First-principles data

With r²SCAN+rVV10, we obtain for CaIr2P2 (space group P3221, #154) a heat of formation of -1.00 eV per atom. Calculations on ThRh2Si2 (space group I4/mmm, #139) with r²SCAN yield a heat of formation of -1.14 eV per atom. Calculations on thallous selenite (space group Cc, #9) with optB86b-vdW yield a heat of formation of -0.88 eV per atom. Calculations on LaY2Ge (space group Cmcm, #63) with r²SCAN yield a heat of formation of -0.56 eV per atom. Calculations on RbCu4S3 (space group Cmcm, #63) with r²SCAN+rVV10 yield a heat of formation of -0.49 eV per atom. Calculations on VPt8 (space group I4/mmm, #139) with r²SCAN yield a heat of formation of -0.29 eV per atom. With vdW-DF-cx, we obtain for tetragonal silicon(IV) sulfide (space group I-42d, #122) a heat of formation of -0.67 eV per atom. Measurements on SiS2 (Ibam) find a formation enthalpy of -250 kJ/mol (298 K, thermochemical tables). With HSE06, we obtain for KSnGeH (space group P3m1, #156) a heat of formation of -0.15 eV per atom. Calculations on CoSc7Cl12 (space group R-3, #148) with r²SCAN yield a heat of formation of -2.08 eV per atom. Calculations on BaW2P2 (space group P-6m2, #187) with r²SCAN yield a heat of formation of -0.59 eV per atom. Calculations on PbHgO2 (space group Pnma, #62) with r²SCAN+rVV10 yield a heat of formation of -0.83 eV per atom. Calculations on VCrB4 (space group R3m, #160) with r²SCAN yield a heat of formation of -0.50 eV per atom. Calculations on RbInO2 (space group R-3m, #166) with r²SCAN yield a heat of formation of -1.74 eV per atom. Calculations on LiCa2ScO4 (space group C2) with r²SCAN yield a heat of formation of -3.12 eV per atom. With r²SCAN, we obtain for L12 trinickel silicide a heat of formation of -0.44 eV per atom. Measurements on it find a formation enthalpy of -149 kJ/mol, or -0.386 eV/atom (298 K). With r²SCAN+rVV10, we obtain for KSrCu2P2 (space group P-3m1, #164) a heat of formation of -0.67 eV per atom. Calculations on Cs2Ti2GeO7 (space group P-421m) with r²SCAN+rVV10 yield a heat of formation of -2.66 eV per atom. Calculations on Rb3Ta2AsS11 (space group Cc, #9) with r²SCAN+rVV10 yield a heat of formation of -1.00 eV per atom. With r²SCAN, we obtain for Ca2Pd3 (space group Immm) a heat of formation of -0.69 eV per atom. With PBEsol, we obtain for PbNb2CCl2 (space group P-3m1, #164) a heat of formation of -0.88 eV per atom. With r²SCAN+rVV10, we obtain for SrLa3SbSe3 (space group Pm-3m, #221) a heat of formation of -2.09 eV per atom. With r²SCAN, we obtain for B2 thallium monobromide a heat of formation of -0.97 eV per atom. Measurements on TlBr (Pm-3m) find a formation enthalpy of -173 kJ/mol (298 K). With r²SCAN, we obtain for Na2Hf2Sb2O (space group I4/mmm, #139) a heat of formation of -1.25 eV per atom. With r²SCAN, we obtain for HfReSi (space group P-62m) a heat of formation of -0.84 eV per atom. Calculations on V2FeH2 (space group I4/mmm, #139) with r²SCAN yield a heat of formation of -0.15 eV per atom. Calculations on Ga2SiF6 (space group Fm-3m, #225) with HSE06+D3 yield a heat of formation of -2.59 eV per atom. Calculations on Ba2Y6Mg7 (space group I4/mmm, #139) with r²SCAN yield a heat of formation of -0.08 eV per atom. Calculations on stannite CZGeS (space group I-42m, #121) with r²SCAN yield a heat of formation of -0.56 eV per atom. With PBEsol, we obtain for Lu2MgPd3 (space group P4/mmm, #123) a heat of formation of -0.84 eV per atom. Calculations on AgHgSI (space group P212121) with r²SCAN+rVV10 yield a heat of formation of -0.26 eV per atom. With r²SCAN+rVV10, we obtain for CdPbBi2 (space group R-3m, #166) a heat of formation of 0.08 eV per atom. Calculations on Si(OH)2F2 (space group P21/c) with r²SCAN yield a heat of formation of -2.29 eV per atom.